Simulation summary

According to PBE0-D3(BJ)/SMD//B3LYP-D4, In–N bond cleavage in [In(OH)3–NH2]⁻ (a cluster model of InN in alkaline solution) by aqueous HF2⁻ (3 additional explicit waters, etchant concentration 1 mol/L, via initial coordination of the entering group to the metal) (remark: this method missed its lab check; the change with temperature is unreliable; continuum solvation is poor at so high a charge; another path, with a much lower barrier, may be taken instead; the metal has fewer neighbors than in many solids, so may react far more easily than its film; the metal may hold too few waters; ωB97M-V's barriers on metals are below measured ones) has a log10 of the reaction rate per bond in 1/s from the Eyring equation at 80 °C with 1 M etchant of 7.6.

At the ωB97M-V//r2SCAN+rVV10 level, ZnEt2 adsorbed on bare rutile GeO2(110) (coverage 0.93 × 10¹⁴ cm⁻², molecular state) (remark: not checked against measurements; depends on the slab's thickness; at best metastable, as a reacted form is lower in r2SCAN+rVV10) shows a binding energy to the surface (negative if bound) of -1.09 eV.

At the TASK level, V_O with added F near the a-Al2O3/a-SiO2 interface (1.7 angstroms inside the SiO2 (amorphous) from interface 1) (remark: one site in one model; a metastable level in HSE06; includes a wider rearrangement of the stack; the same calculation in HSE06 missed its lab check) shows an Et − Ev (0/-1), a-Al2O3 of 2.97 eV.

At the HSE06 on r2SCAN geometries level, a Ga atom (bonded to 4 O at 1.82 to 1.91 Å) in amorphous Ga-Zn oxide (Ga:Zn = 2:1) (defect-free, quenched sample 3) (remark: such values missed their lab check; a learned potential made the glass) shows a C_Q (e²qQ/h) of ⁷¹Ga of 24.6 MHz.

At the PW6B95-D3(BJ)//ωB97X-D3(BJ) level, the reactant complex of the gas-phase abstraction Pt(CH3)2(cod) + O → Pt(cyclo[CH2CH2CHCHCH2CHCHCH])(CH3)2 + OH (triplet; cod: 1,5-cyclooctadiene) (remark: not checked against measurements) shows an enthalpy minus the summed enthalpies of the isolated reactants, all at 298 K of -75.9 kJ mol⁻¹.

At the r2SCAN+rVV10 level, the half-OH, half-H terminated Ge(100)-(2×1) surface (one of each per dimer, every OH on the same side of the row) with Cl in place of 1.6 OH per nm² (1.28 nm² surface cell) shows a number of back bonds broken in the simulation cell of 0.

At the BEEF-vdW on rescaled rev-vdW-DF2 geometries level, the Pd_Rh defect 4.3 Å beneath the Al/Rh-terminated (110) surface of RhAl (remark: the same calculation in rev-vdW-DF2 missed its lab check on pure metals) shows an E_sub (Pd replacing Rh, solid Pd and Rh as references) of 0.66 eV.

According to DD-PBE0 on HSE06 geometries, Ir on the Zr site in monoclinic ZrO2 (space group P21/c) (charge +2, spin 3/2, about C1 symmetry, nucleus: O with 1 Ir at 1.94 Å and 3 Zr at 2.29 to 2.67 Å, 1.94 Å from the atom with the most spin) has an isotropic ¹⁷O HFCC of -6.06 MHz, a ¹⁷O dipolar hyperfine coupling T (A∥ = a_iso + 2T) of 6.83 MHz, a ¹⁷O nuclear quadrupole coupling e²Qq/h of -4.43 MHz and a N↑ − N↓ in the atom's Voronoi cell of 0.237 electrons.

At the RPBE//r2SCAN+rVV10 level, the etch step *Y + *OH + HCl(g) + H2O(g) → *Y-Cl + H2O(g) + H2O(g) (HCl turning OH into H2O, with H2O as the proton's relay) on hydroxylated bixbyite Y2O3(111), with 3.1 bridging OH per nm² (1.94 nm² surface cell) (remark: not checked against measurements) shows a ΔEco-ads of the two molecules prior to reaction (negative means binding) of -0.23 eV, an overall reaction energy, separated reactants to separated products of -0.94 eV, a ΔE from separated reactants to adsorbed products, prior to desorption of -1.64 eV and a ΔE_des for both gaseous products of 0.70 eV.

According to ωB97M-V/SMD//B3LYP-D4, the cleavage of the Si–Si bond in the Si cluster model SiF3-SiH2F by aqueous HF2⁻ (associative pathway, 3 additional explicit waters, etchant concentration 1 mol/L) (remark: this method missed its lab check) has a ΔG‡ at 25 °C (maximum rise in G from the reactants or any prior minimum) of 55.0 kJ mol⁻¹ and a log10 of the reaction rate per bond in 1/s from the Eyring equation at 25 °C with 1 M etchant of 3.2.

According to LDA, (Ga, Lu) co-doped layered hexagonal AlN with 12.5% Ga and 12.5% Lu on the cation sites, layers held flat (no applied stress, one SQS realization with cell contents Al36Ga6Lu6N48) (remark: not checked against measurements) has an E − Ewz of 192.1 meV per formula unit.

At the optB86b-vdW on r2SCAN geometries level, dissolved Pt in Ta2C (space group P-3m1) (rich limits from the elemental reference phases or the onset of spontaneous vacancy formation, neglecting secondary compound phases) (remark: not checked against measurements; this route is in doubt) shows an equilibrium interstitial diffusion activation energy Q in the Ta-rich limit, measured from its lowest-energy site of 6.37 eV and an equilibrium interstitial diffusion activation energy Q in the C-rich limit, measured from its lowest-energy site of 7.37 eV.

At the LAK on r2SCAN geometries level, an O atom (bonded to 4 In; 3.06 Å from the defect) at an O vacancy (charge +2; the missing O was bonded to 3 In; nearest metals In at 2.3 Å, In at 2.3 Å, In at 2.6 Å, In at 3.0 Å and In at 3.5 Å) in non-crystalline In2O3 (remark: such values missed their lab check; a learned potential made the glass; includes a lasting rearrangement of the glass) shows an oxygen-17 quadrupolar coupling C_Q of 1.85 MHz.

According to ωB97M-V/SMD//B3LYP-D4, the second transition state for NH3-assisted hydrolysis of the Si–N bond in the silicon nitride cluster model Si(NHSiH3)2(NH2)-NH2 in aqueous solution (3 further explicit waters, etchant at 1 mol/L, associative path; at this point: 2 H transfers) has a Si-N Wiberg bond order (bond to the leaving group) of 0.54, an IAO charge on the central Si atom of 1.70 e and an intrinsic atomic orbital (IAO) charge of the departing nitrogen of -0.91 e.

According to ωB97M-V/C-PCM//B3LYP-D4, the aqueous cleavage of the Si-O bond of Si(GeH3)3-OH (a cluster model of SiGe) by water (helped by H3PO4) (3 further explicit waters, etchant at 1 mol/L, associative path) (remark: this method missed its lab check) has a ΔG‡ at 25 °C (maximum rise in G from the reactants or any prior minimum) of 88.4 kJ mol⁻¹ and a log10 of the reaction rate per bond in 1/s from the Eyring equation at 25 °C with 1 M etchant of -2.7.

At the optB88-vdW//rev-vdW-DF2 level, the dissociation of adsorbed Si3H8 into adsorbed SiH3SiH2 and SiH3 on Si-terminated Mo3Si(110) with 8.9 preadsorbed Cl atoms per nm² (surface cell area 1.35 nm²) (remark: the same calculation in rev-vdW-DF2 missed its lab check on clean surfaces' barriers; the layer rearranges into a higher form than its reference, and a lower one may exist; DFT didn't follow the whole path; it binds differently on the clean surface) shows a ΔΔE_TS (covered − clean, each vs. gas phase) of 3.72 eV.

At the r2SCAN level, a (1 1 1)-oriented GaAs surface (space group F-43m) (19.6 Å slab with stepped termination, surface cell a = 8.02 Å, b = 8.02 Å, γ = 60°, one of its two surfaces, outermost Ga site) (remark: may depend on the slab's thickness) shows a Bader charge (lower of 2 distinct values) of 0.62 e, a Bader charge (higher of 2 distinct values) of 0.63 e, a minimum Ga–As separation (smallest of its 2 different values) of 2.398 Å and a minimum Ga–As separation (largest of its 2 different values) of 2.525 Å.

At the rev-vdW-DF2 level, the CH3CH(CH3)OH* → CH3C(CH3)OH* + H* step on rhodium(111) carrying 2.5 preadsorbed N,N'-dimethylacetamidinate (Me-amd) ligands per nm² (1.57 nm² cell, Me-amd: N,N'-dimethylacetamidinate) (remark: this method missed its lab check on clean surfaces' barriers; any barrier to entering the layer is left out) shows a transition-state energy relative to the gas-phase reactant of 0.25 eV.

At the binary-encounter-Bethe (BEB) theory on G0W0 levels//ωB97X-D3(BJ) level, gaseous GaH(OMe) (name: hydrido(methoxo)gallium) (remark: this method missed its lab check) shows a peak total electron-impact ionisation cross-section of 8.67 Å².

At the r2SCAN molecular dynamics level, a recoiling Si atom in Si2N2O (sinoite, axes c < b < a, struck atom with 3 N and 1 O bonds, 200-atom supercell at 0 K, kick about 3° off the outward extension of one bond, away from its neighbour, 68° from aiming at a bonded neighbour, 81° from the c axis, straight-line impact parameter 1.6 Å relative to the N atom 0.7 Å ahead, single MD run after a 42.8 eV kick) shows a distance of the primary knock-on atom (PKA) from its initial position at 36.58 fs of 4.78 Å, a distance of the primary knock-on atom (PKA) from its initial position at 55.71 fs of 5.43 Å, a distance of the primary knock-on atom (PKA) from its initial position at 83.59 fs of 5.85 Å, a distance of the primary knock-on atom (PKA) from its initial position at 123.72 fs of 6.16 Å, a distance of the primary knock-on atom (PKA) from its initial position at 184.6 fs of 5.99 Å and a distance of the primary knock-on atom (PKA) from its initial position at 275.27 fs of 5.78 Å.

According to RPBE, Nb (space group Im-3m) has an average volume per atom of 18.4 A^3/atom. In experiments on Nb (Im-3m), the volume is 17.98 Å³/atom (diffraction).

According to G0W0@ωB97X-D3(BJ)//ωB97X-D3(BJ), gaseous Co(CO)4 (name: tetracarbonylcobalt) (remark: not checked against measurements) has an ionization energy of occupied level 7, counted from the highest, degenerate levels grouped of 15.0 eV, an ionization energy of occupied level 8, counted from the highest, degenerate levels grouped of 15.1 eV, an ionization energy of occupied level 9, counted from the highest, degenerate levels grouped of 16.1 eV, an ionization energy of occupied level 10, counted from the highest, degenerate levels grouped of 16.4 eV, an ionization energy of occupied level 11, counted from the highest, degenerate levels grouped of 16.8 eV and an ionization energy of occupied level 12, counted from the highest, degenerate levels grouped of 19.1 eV.

According to HISS, a vacant O site with NH introduced, near the interface of amorphous HfO2 on amorphous InGa3Zn2O8 (0.7 angstroms inside the InGa3Zn2O8 (amorphous) from interface 1) (remark: one site in one model; the glass itself may hold the carrier; the passivant doesn't stay bonded at the defect; includes a wider rearrangement of the stack; the same calculation in HSE06 missed its lab check) has an Et − Ev (+5/0), a-InGa3Zn2O8 of 2.83 eV.

According to LAK on r2SCAN geometries, an O atom (bonded to 1 In and 3 Zn; 2.98 Å from the defect) at interstitial H (charge -1; as a hydroxyl; nearest metals Zn at 2.4 Å, Zn at 2.4 Å, Zn at 2.7 Å, Zn at 2.8 Å and Zn at 2.9 Å) in indium zinc oxide (amorphous, 1 In per 3 Zn) (remark: such values missed their lab check; a learned potential made the glass; it may ionize in a larger cell; metals trap two of the electrons, and in HSE06 such forms are almost never as stable as charge +1; includes a lasting rearrangement of the glass) has an oxygen-17 quadrupolar coupling C_Q of -2.52 MHz.